Simulation summary

Sc<sub>2</sub>Au<sub>4</sub>ZnGa (P4/mmm) / MACE-MPA-0 (machine-learned potential) / elastic constant C44: 29.03 GPa / Poisson's ratio (Hill average): 0.413 / longitudinal speed of sound in a polycrystal: 3.220 km/s / transverse speed of sound in a polycrystal: 1.240 km/s / elastic Debye temperature: 159.6 K
HfTaCSb (P6<sub>3</sub>mc) / HISS+SOC / volume: 16.2 Å³/atom
Hf3RuN4 (Cmmm) / MACE-MPA-0 (machine-learned potential) / formation energy: -1.27 eV/atom
Mg2SCl2 (R-3m) / LMBJ / electron effective mass: 0.60 m_e
Mg2Zn3Se2Te3 (R3m) / M06-SX / calculated band gap: 1.96 eV
Hf<sub>3</sub>TeSe (Cmcm) / MACE-MPA-0 (machine-learned potential) (remark: doubtful: it includes the strain energy of another functional's geometry) / formation energy: -0.76 eV/atom
iron monoboride (FeB) (Cmcm), +2.4% biaxial strain in the (001) plane, other dimensions held / mBEEF / density of states within about 0.2 eV of the Fermi level: 0.507 states/eV per atom / mean Fermi velocity: 3.543 10⁵ m/s / spin polarisation near the Fermi level: -51.89 % / largest spin moment on one atom: 2.058 μB / energy relative to the unstrained cell: 15.73 meV/atom / mean in-plane stress, positive in tension: 12.70 GPa [expt.: unstrained FeB (Pnma): ordered moment = 1.1 μB (for Fe, 4 K, magnetisation)]
TiPt<sub>5</sub>P (P4/mmm) / r2SCAN / volume: 15.2 Å³/atom
ScTiNi4Al2 (P4/mmm) / BLYP / calculated band gap: 0.00 eV
Fr<sub>2</sub>Li<sub>2</sub>Hg<sub>2</sub>Te<sub>3</sub>Se (C2) / r2SCAN+D3(BJ) (remark: doubtful) / mean electronic relative permittivity: 6.476 / long-wavelength refractive index (mean over directions): 2.545
Cu<sub>6</sub>AsN (Fm-3m) / PET-OMAD-S (machine-learned potential) / highest zone-centre vibration of the computed cell: 631.4 cm⁻¹
Mg<sub>2</sub>BC<sub>2</sub> (I4/mmm) / r2SCAN (remark: without LO-TO splitting) / highest zone-center phonon: 1488 cm-1